Formula & Space group & Case & experiment & Functional & Remark & Result \\
\hline
Ag2ZnSnS4 & I-42m & - & - & r²SCAN+rVV10 & - & formation energy -0.47 eV per atom \\
wolframite-type FeWO4 & - & - & refractive index = 2.25 (ferberite, at 589 nm, single value listed) & r²SCAN+U & - & calculated Kane energy of the transition across the least direct gap 0.00 eV; calculated height of the onset of absorption above the band gap 0.27 eV; birefringence at 589 nm 0.286; refractive index at 589 nm 2.63 \\
MgVO3 & P-1 & - & - & r²SCAN+U & - & lowest optical vibration at Γ 209 cm⁻¹ \\
alpha-MnMoO4 & C2/m, No. 12 & double counting: following, bands: pbesol, kelvin: 600, wavelength: 633 & - & PBEsol+DMFT at 600 K with no U on the anions & - & gap of the paramagnet in DMFT's optics 2.7 eV; reflectance at 633 nm by DMFT 15 %; absorption coefficient at 633 nm by DMFT 0.0 per μm; photon energy at which an insulator's absorption reaches 5 per μm by DMFT 2.9 eV; solar absorptance of an insulator's 200 nm film by DMFT 8 % \\
ordered ZnTe0.8Se0.2 & P3m1, No. 156 & - & - & Boltzmann equation in r²SCAN & - & share of the lattice thermal conductivity that is tunnelling between modes at 300 K by the Boltzmann equation in r2SCAN 2.05 %; ratio of the best direction's lattice thermal conductivity to the worst's at 300 K by the Boltzmann equation in r2SCAN 1.36; lattice thermal conductivity in r2SCAN at 300 K in the worst direction 7.30 W/(m K); mean width of the phonons, as a share of their frequency, at 300 K by the Boltzmann equation in r2SCAN 1.21 %; mean lattice thermal conductivity at 300 K by the Boltzmann equation in r2SCAN 9.05 W/(m K) \\
Bi24 Nb2 O41 & P222, No. 16 & (110)-oriented surface & - & DFT (r2SCAN) & perhaps lowered by a distortion & surface energy 0.76 J/m² \\
Ba1 O6 Ta4 & P4/mmm, No. 123 & temperature: 300, mass of: O, mass: 32.0 & - & Boltzmann equation in the hybrid HSE06, with O's mass set to 32 & - & mean width of the phonons, as a share of their frequency, at 300 K by the Boltzmann equation in HSE06, with one element's mass changed 0.71 %; share of the lattice thermal conductivity that is tunnelling between modes at 300 K by the Boltzmann equation in HSE06, with one element's mass changed 1.70 %; share of the heat-carrying phonons' scattering that is by four-phonon collisions at 300 K by the Boltzmann equation in HSE06, with one element's mass changed 6.7 %; free path beyond which half of the heat is carried at 300 K by the Boltzmann equation in HSE06, with one element's mass changed 25.8 nm \\
Bi3 Cu1 Zr5 & P63/mcm, No. 193 & (0001)-oriented surface & - & r²SCAN+rVV10 & - & surface energy 1.53 J/m² \\
Cr1 Mg1 O4 V1 & Imma, No. 74 & - & - & hybrid DFT (HSE06) & - & calculated least direct gap 2.81 eV; density 4.34 g/cm³; energy above competing phases 3 meV/atom \\
ordered CdSe0.75S0.25 & Pmn21, No. 31 & - & - & DFT (r2SCAN) & - & density 5.34 g/cm³; energy above competing phases 2 meV/atom; cohesive energy 2.63 eV/atom \\
C1 N1 Ti2 & R-3m, No. 166 & - & - & DFT (r2SCAN) & - & width of the hyperbolic range of photon energy 0.00 eV; chroma C* 8; lightness L* 61; redness a* 1; yellowness b* -8; least plasma energy over polarisations 6.14 eV \\
Al1 Ba2 C4 Li1 N8 & P212121, No. 19 & - & - & r²SCAN+rVV10 & - & formation energy -0.85 eV per atom \\
Ca2 Pd3 & Immm, No. 71 & (011)-oriented surface & - & r²SCAN+rVV10 & - & work function 3.03 eV \\
Be1 O4 Rh2 & Pnma, No. 62 & (111)-oriented surface & - & r²SCAN+U & may be polar & surface energy 2.01 J/m² \\
Cu3 O8 V2 & P-1, No. 2 & - & - & r²SCAN+U & - & formation energy -1.61 eV per atom \\
As1 Na1 Te2 & C2, No. 5 & - & - & r²SCAN+rVV10 & - & magnetic moment 0.00 μB per atom \\
Ba4 O6 Pd1 & R-3c, No. 167 & - & - & r²SCAN's bands fitted to HSE06's (with spin-orbit coupling) & - & band gap of the bands used, in HSE06 with spin-orbit coupling 2.89 eV \\
Ag1 F8 La1 Mg2 & I4/mmm, No. 139 & - & - & DFT (r2SCAN) & - & calculated band gap 3.48 eV \\
Sc4Pd2In5 & Pbam & (401) surface & - & DFT (r2SCAN) & - & work function 3.77 eV \\
Be2 Ge1 P4 Si1 & I-4, No. 82 & gap: HSE06, wavelength: 193, period: 100, width: 30, height: 150 & - & an index that was given by hand & with an index that was given by hand & wire-grid extinction ratio at 193 nm 22.9 dB; wire-grid transmittance at 193 nm 45 %; film's refractive index n at 193 nm 1.73; film's extinction coefficient k at 193 nm 3.46 \\
Ba2ThS6 & P42/nmc & gap: G0W0 & - & MPB, on r²SCAN+rVV10 with the gap of G0W0@r²SCAN & - & shortest wavelength at which a waveguide's dispersion is anomalous 658 nm \\
rhombohedral FeF3 & - & - & - & r²SCAN+rVV10 & - & free path beyond which half of the heat is carried at 300 K by the Boltzmann equation in r2SCAN 15.9 nm; share of the heat-carrying phonons' scattering that is by four-phonon collisions at 300 K by the Boltzmann equation in r2SCAN 10.0 % \\
Cd2 Mg1 S4 Zn1 & I-4, No. 82 & - & - & Boltzmann equation in r²SCAN+rVV10 & - & ratio of the best direction's lattice thermal conductivity to the worst's at 300 K by the Boltzmann equation in r2SCAN 1.07; lattice thermal conductivity in its worst direction at 300 K by the Boltzmann equation in r2SCAN 7.70 W/(m K); mean width of the phonons, as a share of their frequency, in r2SCAN with dispersion forces at 300 K 1.4 %; mean lattice thermal conductivity at 300 K by the Boltzmann equation in r2SCAN 8.06 W/(m K) \\
aragonite-type PrBO3 & - & - & - & the Bethe-Salpeter equation (on r²SCAN's bands) & - & binding energy of the lowest singlet exciton by the Bethe-Salpeter equation 0.780 eV; height of the lowest singlet exciton above the lowest triplet 54.1 meV; best-polarised oscillator strength of the first bright exciton 1.4 per nm³; total oscillator strength of the first bright exciton 0.462 per nm³; separation of the lowest singlet from the first that isn't dark 5 meV; height of the first bright exciton above the lowest singlet 5 meV \\
pseudowollastonite-type BaGeO3 & C2/c & - & BaGeO3 (hexagonal): density = 4.73 g/cm³ & DFT (r2SCAN) & - & density 4.68 g/cm³; energy above competing phases -32 meV/atom; cohesive energy 5.39 eV/atom \\
Ag2 Hg1 O4 Si1 & Fmm2, No. 42 & - & - & DFT (r2SCAN) & - & density 7.34 g/cm³; energy above competing phases 85 meV/atom; states at Fermi level 0.02 per eV per atom \\
Ge2 O6 Zr1 & P-31m, No. 162 & - & - & DFT (r2SCAN) & - & magnetic moment 0.00 μB per atom \\
ordered KTe0.5S1.5 & P21/c, No. 14 & - & - & DFT (r2SCAN) & - & lattice thermal conductivity in its best direction at 300 K by the Boltzmann equation in r2SCAN 0.80 W/(m K); rise in the lattice thermal conductivity in r2SCAN at 300 K with one isotope of each element 0.3 % \\
C1 I5 Y4 & C2/m, No. 12 & - & - & optB86b-vdW & - & magnetic moment 0.00 μB per atom \\
B2AsP & I-42d & - & - & HSE06+D3 & - & volume 12.2 Å³ per atom \\
Al1 In1 Li2 Se4 & I-4, No. 82 & - & - & r²SCAN+rVV10 & - & formation energy -1.14 eV per atom \\
ordered Ga0.5Al0.5N & Pmc21, No. 26 & - & Ga0.5Al0.5N (alloy, P63mc): electronic permittivity = 4.4 (film, in the basal plane, infrared ellipsometry) & r²SCAN with independent particles and HSE06's gap & - & Abbe number 35.3; spread of the onset of absorption between polarisations 0.07 eV; electronic permittivity by independent particles 4.43; limiting solar efficiency of a film 500 nm thick 0.0 %; absorption coefficient at 589 nm 0.00 per μm \\